Calculated properties

- MnCoNi2 in Pmmm: DFT (LDA) (remark: doubtful: it includes the strain energy of another functional's geometry) formation energy per atom 0.05 eV atom⁻¹
- Sc5Hf3C8 in R-3m: DFT-PBEsol (remark: without LO-TO splitting) maximum zone-center phonon frequency (no LO-TO splitting) 613 cm-1
- ZrHf2Zn3 in P4/mmm, on the lattice of ZrTi2Zn3: DFT (LDA) calculated band gap 0.00 eV
- GeSc2S4 in I-4m2: PET-OMAD-S (machine-learned potential) lowest q = 0 optical phonon frequency ν_opt (minus sign if imaginary) 59.49 cm-1
- Ni3Cu2 in R-3m: MACE-MPA-0 (machine-learned potential) mean atomic volume 11.3 A^3/atom
- SO3 in P2_1/c, -2% uniaxial strain along [001]: rev-vdW-DF2 hole eff. mass (directional harmonic avg.) 3.240 m_0, E(ε) − E(0) 0.852 meV/atom, uniaxial tensile stress (negative in compression) -0.521 GPa
- Cr2ZnN in P6_3/mmc: DFT (LDA) N(E) within ~0.2 eV of E_F 0.652 states/eV per atom
- C6H4S4 in P2_1/c, at 1.5 GPa: r2SCAN+rVV10 (remark: doubtful) m_e* 1.17 m_0
- Co2Si in Fm-3m: r2SCAN-L mean atomic volume 12.0 A^3/atom; vs measured: Co2Si (Pnma): volume = 10.89 Å³/atom (diffraction)
- Bi6S2Te7 in C2/m, -1.5% biaxial strain in the (100) plane: rev-vdW-DF2 E(ε) − E(0) 4.295 meV/atom, ⟨σ_∥⟩ (tension positive) -1.295 GPa
- InYAl2N4 in P3m1, +3% biaxial strain in the (0001) plane, other dimensions held: DFT-HSE06 calculated minimum direct band gap 2.222 eV
- BaLuTe2F in P4/mmm: TASK hole eff. mass (directional harmonic avg.) 0.443 m_0